DFT results

| Formula | Space group | System | Theory | Remark | Calculated band gap [eV] | measured |
|---|---|---|---|---|---|---|
| NbPd | P4/mmm | (101) surface, 11.5 Å film | SCAN+rVV10 | - | 0.00 | - |
| Hf4Cu4Ge2Si2Bi3Sb | Fmm2 | - | r2SCAN+SOC | - | 0.00 | - |
| ScPdAg | I4mm | - | HSE06 | - | 0.00 | - |
| Ca3Zn9InGa2 | Fmm2 | - | optB88-vdW | - | 0.00 | - |
| Pd4Ag5 | I4/mmm | - | r2SCAN | - | 0.00 | - |
| MnAu3 | P63/mmc | - | r2SCAN | not the ground state | 0.00 | - |
| VPd(110) | P4/mmm | 3.8 Å slab | r2SCAN | - | 0.00 | - |
| KLiPdCl6 | P312 | - | HSE06 | - | 2.87 | - |
| Mg5PdCu4 | P4/mmm | - | PBEsol | - | 0.00 | - |
| Sc2S2Se(100) | Immm | 14.9 Å slab | HSE12s | - | 2.06 | - |
| K2VCl3F | Immm | (010) surface, 4.9 Å film | HSE12s | not the ground state | 3.76 | - |
| PdCoO2 delafossite | - | - | HSE06 | - | 0.00 | band gap 0 eV (delafossite, metallic, no gap) |
| RuIrO4 | I41md | - | HSEsol+SOC | - | 0.00 | - |
| NaBa2O6At | Fm-3m | - | HSE06 | - | 2.89 | - |
| MgScGa(10-10) | P63/mmc | 16.4 Å slab | HSE12s | - | 0.00 | - |
| Zr4TaNbSi4 | P4/m | - | PBEsol | - | 0.00 | - |
| Ca3ZnAl3Ge2 | P-62m | - | HISS | - | 0.00 | - |
| NaBC | P63/mmc | - | HISS | - | 2.09 | - |
| Zr5Ru4Cu(110) | P4/mmm | 4.6 Å slab | r2SCAN | - | 0.00 | - |
| Sc5Co4Ga | P4/mmm | - | HSEsol | - | 0.00 | - |
| Hf2ZnSi | - | (010) slab, about 9 Å thick, orientation given in the ordered crystal's axes, with gallium in place of the outermost zinc | r2SCAN | - | 0.00 | - |
| Cu4Zn2Ge2S4Te3Se | P1 | - | HISS+SOC | - | 1.41 | - |
| Ag5SF4(100) | I4/m | 7.8 Å slab | HSE06 | - | 0.00 | - |
| ZrHf4Co | P4/mmm | - | PBEsol | - | 0.00 | - |